Computed values

When orthorhombic Ti5VNiPd [Pmm2] (+4.5% (100) biaxial strain) is calculated with GGA-PBEsol, the calculated band gap E_g is 0.00 eV.

We ran GGA-PBEsol on TiVW2 [F-43m] and found that its bulk modulus B_0 is 231 GPa.

Experimentally, AgAlTe2 (I-42d) at ambient pressure has a volume of 29.31 Å³/atom (diffraction). We ran GGA-PBEsol on tetragonal silver aluminium telluride (AgAlTe2) [I-42d] (at 4 GPa) and found that its cell volume per atom is 28.0 Å^3/atom.

When In2Al2AsP3 [P-4m2] is calculated with TM, the cell volume per atom is 23.3 Å^3/atom.

We ran r2SCAN meta-GGA on trigonal InBNP [P3m1] (at 10 GPa) (remark: without LO-TO splitting) and found that its top zone-centre optical mode is 971 1/cm.

We ran GGA-PBEsol on LaAuAl [P-62m] and found that its near-Fermi-level density of states (DOS, window half-width ≈ 0.2 eV) is 0.508 states/eV per atom, its G_Hill is 34.55 GPa, its Young's modulus E in the Hill approximation is 90.93 GPa, its elastic stiffness constant C11 is 110.9 GPa, its elastic stiffness constant C12 is 44.88 GPa and its elastic stiffness constant C13 is 81.46 GPa.

We ran optB88-vdW on rhombohedral MgHf2C [R3m] and found that its near-Fermi-level density of states (DOS, window half-width ≈ 0.2 eV) is 0.637 states/eV per atom, its mean carrier speed at the Fermi energy is 3.183 10⁵ m/s and its total-energy difference E − E_P63/mmc is 7.87 meV per atom.

When Cu2GeS2Te [Imm2] is calculated with PBEsol+D3(BJ), the bulk modulus B_0 is 77 GPa.

When triclinic Sn3As2SeS5 [P1] (+1% (010) biaxial strain, out-of-plane dimension fixed) is calculated with GGA-PBEsol (remark: without LO-TO splitting), the top zone-centre optical mode is 343 1/cm.

When monoclinic ordered Cd0.5Hg0.25Zn0.25Te [Pm] is calculated with Stillinger-Weber (force field), the G_Hill is 18.72 GPa, the Young's modulus E in the Hill approximation is 49.34 GPa, the largest normal-mode wavenumber at the simulation cell's Brillouin-zone center is 255.6 1/cm, the mixing enthalpy with respect to Pm Cd3ZnTe4 and Pm Hg3ZnTe4 is -0.079 meV per atom, the Poisson's ratio (Hill) is 0.318 and the speed of sound (longitudinal, polycrystalline) is 3.308 km s⁻¹.

We ran vdW-DF3-opt2 on monoclinic K2LaYO4 [P2/m] and found that its cell volume per atom is 17.1 Å^3/atom.

We ran PET-MAD-S 1.6 (machine-learned potential) on orthorhombic BaScLiSSe2 [Cmcm] (+1% (100) biaxial strain) and found that its strain energy is 1.478 meV per atom and its average in-plane stress (tensile positive) is 1.015 GPa.

We ran GGA-PBEsol on monoclinic Al3PAsSb [Cm] (at 1 GPa) and found that its lowest zone-centre optic mode frequency (negative when imaginary) is 70.88 1/cm, its average κ_L at 300 K is 27.69 W m-1 K-1 and its κ_l,avg (300 K, no isotope scattering) is 28.06 W m-1 K-1.

We ran r2SCAN meta-GGA on tetragonal YAgIn5 [P4/mmm] and found that its electron-phonon resistivity at 300 K is 20.3 uOhm cm.

When orthorhombic LaGaSe2 [Pmc21] is calculated with HSE06 hybrid DFT, the cell length a is 4.249 Å, the lattice constant b is 5.853 Å, the cell length c is 7.984 Å, the ρ is 6.132 g/cm³, the ⟨d_NN⟩ is 2.681 Å and the ⟨d_NN⟩ for Se is 2.579 Å.

When hexagonal ScMo2B6 [P6/mmm] is calculated with HSE06 hybrid DFT (remark: doubtful: it includes the strain energy of another functional's geometry), the E_form is -0.59 eV/atom.

When orthorhombic PtSiS [Pca21] is calculated with r2SCAN meta-GGA, the ε_∞ (isotropic average) is 13.57 and the zero-frequency electronic refractive index (directional average) is 3.683.

We ran GGA-PBEsol on rhombohedral Al7N2P4As [R3m] and found that its lowest zone-centre optic mode frequency (negative when imaginary) is 48.33 1/cm.

When cubic W6MoSn [Pm-3] is calculated with GGA-PBEsol, the electron-phonon resistivity at 300 K is 36.1 uOhm cm.

When hexagonal Y3NiCu2Al3 [P-62m] is calculated with optB86b-vdW, the near-Fermi-level density of states (DOS, window half-width ≈ 0.2 eV) is 0.798 states/eV per atom.

We ran optB88-vdW on rhombohedral NbRu3Si4 [R3] (same cell size and shape as NbCo3Si4) and found that its near-Fermi-level density of states (DOS, window half-width ≈ 0.2 eV) is 0.488 states/eV per atom.

When trigonal SrMn2F6 [P-31m] is calculated with r2SCAN meta-GGA (remark: without LO-TO splitting), the top zone-centre optical mode is 422 1/cm.

We ran AM05 on CuAl2Se4 [I-42m] and found that its E_form is -0.57 eV/atom.

We ran rVV10 on monoclinic Sr3Ca3CoCu2Al3 [Cm] and found that its near-Fermi-level density of states (DOS, window half-width ≈ 0.4 eV) is 0.911 states/eV per atom.